## manganese(IV) carbonate in R-3
HSE06 hybrid DFT results
magnitude of the largest Mn magnetic moment within atomic spheres: 2.71 Bohr magnetons

## Na₂Fe(CO₃)(PO₄) in P2₁/m
HSE06 hybrid DFT results
magnitude of the largest Fe magnetic moment within atomic spheres: 4.05 Bohr magnetons

## Cs₂InV₂F₇ in I4/mmm
HSE06 hybrid DFT results
magnitude of the largest V magnetic moment within atomic spheres: 2.27 Bohr magnetons

## LaNiRhSbAs in P4/nmm
HSE06 hybrid DFT results
magnitude of the largest Rh magnetic moment within atomic spheres: 0.40 Bohr magnetons

## cupric phosphate in P-1
HSE06 hybrid DFT results
magnitude of the largest Cu magnetic moment within atomic spheres: 0.79 Bohr magnetons
measured: ordered moment 0.68 μB (for Cu)

## V₃TeI₄Br₃ in P1
HSE06 hybrid DFT results
magnitude of the largest V magnetic moment within atomic spheres: 2.01 Bohr magnetons
magnitude of the largest Te magnetic moment within atomic spheres: 0.15 Bohr magnetons

## NiCl2F2 in P4/mbm
HSE06 hybrid DFT results
magnitude of the largest Ni magnetic moment within atomic spheres: 1.72 Bohr magnetons

## Ca₃Cu₂O₄I₂ in I4/mmm
HSE06 hybrid DFT results
magnitude of the largest Cu magnetic moment within atomic spheres: 0.66 Bohr magnetons

## Ca₃Fe₇Si₆O₂₄ in P1
HSE06 hybrid DFT results
magnitude of the largest Fe magnetic moment within atomic spheres: 4.09 Bohr magnetons
magnitude of the largest O magnetic moment within atomic spheres: 0.12 Bohr magnetons

## K₃CeV₂O₈ in P-3m1
HSE06 hybrid DFT results
magnitude of the largest Ce magnetic moment within atomic spheres: 0.94 Bohr magnetons

## Ba2MnPtO6 in P-3m1
HSE06 hybrid DFT results
magnitude of the largest Mn magnetic moment within atomic spheres: 2.62 Bohr magnetons

## Rb₃Ag₂MgF₉ in P-3m1
HSE06 hybrid DFT results
magnitude of the largest Ag magnetic moment within atomic spheres: 0.56 Bohr magnetons
magnitude of the largest F magnetic moment within atomic spheres: 0.17 Bohr magnetons

## CuAu2F6 in C2/c
HSE06 hybrid DFT results
magnitude of the largest Cu magnetic moment within atomic spheres: 0.83 Bohr magnetons

## TlFe2SnO6 in P1
HSE06 hybrid DFT results
magnitude of the largest Fe magnetic moment within atomic spheres: 3.99 Bohr magnetons

## Sr₇YbIr₂O₁₂ in R32
HSE06 hybrid DFT results
magnitude of the largest Yb magnetic moment within atomic spheres: 0.97 Bohr magnetons
magnitude of the largest Ir magnetic moment within atomic spheres: 0.25 Bohr magnetons

## CuBrCl in Cmc2₁
HSE06 hybrid DFT results
magnitude of the largest Cu magnetic moment within atomic spheres: 0.60 Bohr magnetons
magnitude of the largest Br magnetic moment within atomic spheres: 0.17 Bohr magnetons
magnitude of the largest Cl magnetic moment within atomic spheres: 0.13 Bohr magnetons